Compound & Space group & experiment & Method & Remark & Result \\
\hline
NaTaF6 & Fm-3m & - & DFT-PBE & - & calculated direct band gap 6.44 eV \\
ZnAl2GeP4 & P-42m & - & r2SCANh & - & calculated direct band gap 1.46 eV; mass per unit volume 3.25 g/cc; energy relative to the most stable decomposition products 22 meV/atom \\
calcium carbonate & Pnma & - & hybrid DFT (HSE06) & - & calculated direct band gap 6.90 eV \\
SiHS & R-3 & - & hybrid DFT (HSE06) & - & calculated direct band gap 4.05 eV \\
silicon arsenide & P-3m1 & SiAs (C2/m): band gap 1.45 eV (powder, diffuse reflectance) & hybrid DFT (HSE06) & - & calculated direct band gap 2.43 eV \\
Tl2PdSe2 & Pbam & - & hybrid DFT (HSE06) & - & calculated direct band gap 0.84 eV \\
Ba2NdFeO5 & Ima2 & - & r2SCAN+U & 4f levels left out & calculated direct band gap 2.97 eV \\
K2PtSe2 & Immm & - & hybrid DFT (HSE06) & - & calculated direct band gap 2.63 eV \\
Ca2TiO4 & I4/mmm & - & hybrid DFT (HSE06) & - & calculated direct band gap 3.76 eV \\
K3U4O12 & P4mm & - & DFT (r2SCAN) & - & calculated direct band gap 0.17 eV \\
KLi2As & Pmmn & - & hybrid DFT (HSE06) & - & calculated direct band gap 1.37 eV \\
CsAc2CuSe6 & C2/m & - & hybrid DFT (HSE06) & - & calculated direct band gap 1.63 eV \\
tribarium tungstate & R-3 & - & hybrid DFT (HSE06) & - & calculated direct band gap 4.48 eV; mass per unit volume 6.80 g/cc \\
Cu2PdI4 & I4/m & - & HSE06+D3 & - & calculated direct band gap 1.57 eV; mass per unit volume 6.24 g/cc; energy relative to the most stable decomposition products 61 meV/atom \\
CdInAlTe4 & Pc & - & DFT (r2SCAN) & - & calculated direct band gap 1.68 eV \\
HgP2N4 & I-4 & - & hybrid DFT (HSE06) & - & calculated direct band gap 4.41 eV \\
Mn2F5 & P4/n & - & r2SCAN+U & - & calculated direct band gap 1.29 eV \\
HgCdSe2 & P-4m2 & - & HSE06+D3 & - & calculated direct band gap 0.69 eV; mass per unit volume 7.00 g/cc; energy relative to the most stable decomposition products 4 meV/atom \\
Na6Ga5As5O3 & R3m & - & hybrid DFT (HSE06) & - & calculated direct band gap 1.31 eV \\
RaZrS3 & Cmc21 & - & hybrid DFT (HSE06) & - & calculated direct band gap 0.77 eV \\
RaAlSiH & P63mc & - & r2SCANh & - & calculated direct band gap 1.30 eV; mass per unit volume 4.92 g/cc \\
CsTlFe2O4 & R-3 & - & r2SCAN+U & - & calculated direct band gap 3.32 eV \\
NaCaY2F9 & I4/mmm & - & r2SCAN0 & - & calculated direct band gap 9.88 eV; mass per unit volume 4.02 g/cc; energy relative to the most stable decomposition products 29 meV/atom \\
Sr2VO4 & P21/c & Sr2VO4 (I4/mmm): band gap 0.2 eV (film, optical conductivity) & r2SCAN+U & - & calculated direct band gap 1.23 eV \\
YGeNbO6 & P312 & - & DFT (r2SCAN) & - & calculated direct band gap 3.65 eV \\
double perovskite Ca2MgTeO6 & - & - & hybrid DFT (HSE06) & - & calculated direct band gap 5.34 eV \\
lepidocrocite (iron(III) oxide-hydroxide) & Cmc21 & - & hybrid DFT (HSE06) & - & calculated direct band gap 3.56 eV \\
M'-type gadolinium tantalate & - & - & DFT-PBE & - & calculated direct band gap 3.46 eV \\
chlorine trifluoride & Imm2 & - & hybrid DFT (HSE06) & - & calculated direct band gap 4.41 eV \\
Rb2LiYF6 & Fm-3m & - & hybrid DFT (HSE06) & - & calculated direct band gap 9.34 eV \\
As2O3 & R3m & As2O3 (monoclinic, P21/c): band gap 4.0 eV & rev-vdW-DF2 & - & calculated direct band gap 2.86 eV \\
RbCd4S4Br & P3m1 & - & hybrid DFT (HSE06) & - & calculated direct band gap 2.37 eV \\